DFT-PBE run on Mn (Im-3m, no. 229) (remark: not the ground state) finished: density ρ = 8.361 g/cm^3, ⟨d_NN⟩ = 2.420 angstrom, cell parameter a = 2.794 angstrom, mean bond length between the Mn site and its 8 nearest neighbours = 2.420 angstrom [measured: Mn (bcc): density 7.43 g/cm³ (293 K)]
LDA (VWN) run on intermetallic TiCo (P-6m2, no. 187) finished: electronic DOS in a window of about ±0.2 eV centered on the Fermi energy = 1.348 states/eV per atom, mean carrier speed at the Fermi energy = 2.236 10⁵ m/s
PBEsol+D3 run on LiGaSe2 (I-42d) finished: calculated minimum direct band gap = 2.146 eV [measured: band gap 3.4 eV (powder, optical band gap)]
DFT-PBEsol run on molybdenum rhenium sulfide (MoReS4) (P-6m2, no. 187), at 1 GPa finished: electronic DOS in a window of about ±0.2 eV centered on the Fermi energy = 0.529 states/eV per atom